C6H6FN (Pca21): calculated and measured properties

### Volume
| source | value | notes |
|---|---|---|
| r2SCAN+rVV10 | 8.66 Å³/atom | calculated |
| expt. | 9.41 Å³/atom | 220 K, diffraction |